crystal	symmetry	system	measured	functional	remark	result
ordered Mg0.4Zn0.6O	I-4m2, No. 119	-2% (001) biaxial strain	-	DFT (r2SCAN)	-	energy relative to the unstrained cell 3.749 meV/atom; mean in-plane stress, positive in tension -2.499 GPa
La2Ir3Ge	R-3m, No. 166	-	-	PET-OMat-S (machine-learned potential)	-	bulk modulus 146 GPa
Ba2InTaO6	Fm-3m, No. 225	-	-	PET-OMat-S (machine-learned potential)	without LO-TO splitting	highest zone-center phonon 779 cm⁻¹
Ag2Pd3Zn	P4/mmm, No. 123	-	-	hybrid DFT (HSE06)	-	calculated band gap 0.00 eV
PtS	R3m, No. 160	-	PtS (cooperite, P42/mmc): density = 10.254 g/cm³ (X-ray)	DFT (r2SCAN)	-	density 11.11 g/cm³; mean distance to the nearest neighbour 2.345 Å; lattice constant a 10.17 Å; lattice constant c 3.411 Å; mean distance from the S site to its 5 nearest neighbours 2.466 Å
CdInSbSe	R3m, No. 160	-	-	DFT-PBEsol	-	bulk modulus 45 GPa
Al6P3AsSb2	P3m1, No. 156	+0.5% uniaxial strain parallel to [0001]	-	DFT (r2SCAN)	-	mean transverse strain -0.095 %
CdAl2O4	P-42m, No. 111	-	-	DFT-PBEsol	-	shear modulus (Hill average) 37.31 GPa; Young's modulus (Hill average) 100.4 GPa; elastic constant C11 134.7 GPa; elastic constant C12 109.4 GPa; elastic constant C13 79.47 GPa
ordered PbS0.25Te0.75	C2/m, No. 12	ε = +1.5% along [010], all other strain components zero	-	DFT (r2SCAN)	doubtful	mean electronic relative permittivity 19.95; long-wavelength refractive index (mean over directions) 4.466
Nb4Ti3Mo2	P-3m1, No. 164	-	-	PET-OMAD-S (machine-learned potential)	-	elastic constant C44 35.44 GPa; Poisson's ratio (Hill average) 0.401; longitudinal speed of sound in a polycrystal 4.927 km/s; transverse speed of sound in a polycrystal 2.002 km/s; elastic Debye temperature 265.4 K
CdBe3S3Se	Pmm2, No. 25	-	-	PBEsol+D3(BJ)-ATM	-	static dielectric constant 8.4
Rh2Al3	P-3m1, No. 164	lattice parameters set to Pt2Al3 values	-	hybrid DFT (HSE06)	-	density of states within about 0.2 eV of the Fermi level 0.493 states/eV per atom
Sc2Sb	P4/nmm, No. 129	-	volume = 23.09 Å³/atom (293 K, diffraction)	BEEF-vdW	-	volume 23.4 Å³ per atom
In3AsO4	P63, No. 173	-	-	DFT-PBEsol	doubtful	calculated band gap 0.82 eV
Ag4ZnCuAl2	Cmmm	-	-	vdW-DF-cx	-	density of states within about 0.2 eV of the Fermi level 0.226 states/eV per atom
W2MoSiC4	P3m1, No. 156	-	-	hybrid DFT (HSE06)	-	volume 12.0 Å³ per atom
Sc3ZrSb2	P-4m2, No. 115	-	-	PET-MAD-S 1.6 (machine-learned potential)	-	formation energy -0.86 eV per atom
SrGaB2O6	R-3, No. 148	-	-	DFT-PBEsol	-	elastic constant C33 111.2 GPa; elastic constant C44 35.75 GPa; Poisson's ratio (Hill average) 0.330; longitudinal speed of sound in a polycrystal 6.341 km/s; transverse speed of sound in a polycrystal 3.192 km/s; elastic Debye temperature 475.3 K
PtSSe	P3m1, No. 156	P = 2 GPa	-	r2SCAN+D3(BJ)	-	volume 18.6 Å³ per atom
Sr2Mn2OTe2F2	I4/mmm, No. 139	ε = -1.5% along [110], all other strain components zero	-	hybrid DFT (HSE06)	without LO-TO splitting	highest zone-center phonon 383 cm⁻¹
TaW2MoAs4	Amm2, No. 38	-	-	DFT (r2SCAN)	-	phonon-limited resistivity at 300 K 26.0 μΩ cm
ScAl4Sb5	I-4, No. 82	-	-	DFT-PBEsol	-	highest zone-centre vibration of the computed cell 299.1 cm⁻¹
TiRh2	Cmmm, No. 65	-	-	hybrid DFT (HSE06)	-	formation energy -0.89 eV per atom
AlTe	R-3m, No. 166	input structure in space group R-3m	-	r2SCAN+D3(BJ)	-	energy relative to the R3m structure 1.87 meV/atom
Ca2SrZr2O7	I4/mmm, No. 139	-	-	DFT (r2SCAN)	without LO-TO splitting	highest zone-center phonon 749 cm⁻¹
BiSbV2O8	P2	-	-	DFT-PBEsol	doubtful: two programs disagree under PBEsol	Poisson's ratio (Hill average) 0.119
V6Pd2CuAu	Amm2, No. 38	-	-	vdW-DF2	-	volume 15.2 Å³ per atom
Zn2InN	P63/mmc	-	-	DFT (r2SCAN)	-	density 7.049 g/cm³; mean distance to the nearest neighbour 2.347 Å; lattice constant a 3.184 Å; lattice constant c 13.93 Å; mean distance from the Zn site to its 3 nearest neighbours 2.107 Å
KSbS2	P-3m1	-	-	hybrid DFT (HSE06)	without LO-TO splitting	highest zone-center phonon 259 cm⁻¹
MgAgInGa	Cm, No. 8	-	-	DFT-PBEsol	-	formation energy -0.09 eV per atom
Au2AgIn	P4/mmm, No. 123	-	-	DFT (r2SCAN)	-	formation energy -0.13 eV per atom
LaCr2Si2C	P4/mmm, No. 123	+0.5% uniaxial strain parallel to [001]	-	DFT-PBEsol	-	lowest optical phonon at the zone centre (negative if imaginary) 164.6 cm⁻¹